Simulation summary

TiPO4 (Pnma) by r2SCAN+U => volume per atom 12.0 Å3/atom [measured: TiPO4 (Cmcm): volume = 11.09 Å³/atom (diffraction)]
Rh2MnY (#225) by r²SCAN => volume per atom 16.9 Å3/atom
CsTl2SF (P21/m) by r2SCAN+rVV10 => volume per atom 30.1 Å3/atom
C20H8O6 (#109) by r2SCAN+rVV10 => volume per atom 10.4 Å3/atom
Sr2NiWO6 (C2/m) by r2SCAN+U => volume per atom 12.3 Å3/atom [measured: Sr2NiWO6 (I4/m): volume = 12.22 Å³/atom (diffraction)]
SnAuV4C2 (#187) by r²SCAN => volume per atom 12.9 Å3/atom
Mo8VNb2 (#1) by r²SCAN => volume per atom 15.8 Å3/atom
Zn4Ag (#71) by r²SCAN => volume per atom 14.8 Å3/atom
YLi2NaAs2 (#164) by r²SCAN => volume per atom 19.0 Å3/atom
C14H11Br2Cu2N5 (#2) by r2SCAN+rVV10 => volume per atom 10.7 Å3/atom
NiZr2Mg (#99) by r²SCAN => volume per atom 19.2 Å3/atom
In2SrAs2 (#10) by r2SCAN+rVV10 => volume per atom 27.8 Å3/atom
SnSc (#141) by r²SCAN => volume per atom 22.7 Å3/atom
Sc2Co5SnB2 (P4/mbm) by r²SCAN => volume per atom 11.8 Å3/atom
C16H22O14P4Pr2 (#2) by r2SCAN+rVV10 => volume per atom 9.9 Å3/atom
Pd2Ni3Ta (#65) by r²SCAN => volume per atom 13.0 Å3/atom
Np2Ba3O7 (#139) by r²SCAN => volume per atom 18.3 Å3/atom
SrTeS3 (#62) by r2SCAN+rVV10 => volume per atom 26.4 Å3/atom
Ti5MnN6 (#12) by r²SCAN => volume per atom 9.6 Å3/atom
Sn2ZnCuCa (#119) by r²SCAN => volume per atom 22.2 Å3/atom
Ag2BaGeTe3Se (#1) by r2SCAN+rVV10 => volume per atom 30.6 Å3/atom
SnCaK2Se4 (#121) by r2SCAN+rVV10 => volume per atom 28.7 Å3/atom
Li2CaSnF8 (I-4) by r²SCAN => volume per atom 11.2 Å3/atom
NiNa4I6F (#8) by r2SCAN+U+rVV10 => volume per atom 31.7 Å3/atom
Nd(SO4)Cl (P21/c) by r²SCAN => volume per atom 14.9 Å3/atom
La3PI3 (#214) by r2SCAN+rVV10 => volume per atom 34.5 Å3/atom [measured: volume = 34.27 Å³/atom (diffraction)]
C13H12Br2N4OZn (#2) by r2SCAN+rVV10 => volume per atom 10.9 Å3/atom
FeMnW (#166) by r²SCAN => volume per atom 12.7 Å3/atom
Pt4LaSr (#216) by r²SCAN => volume per atom 19.9 Å3/atom
Cs4MnSbCl12 (P4/mmm) by r2SCAN+U+rVV10 => volume per atom 29.7 Å3/atom
ZnCuSc (#38) by r²SCAN => volume per atom 15.6 Å3/atom
Mo2AcO7F (#13) by r²SCAN => volume per atom 17.6 Å3/atom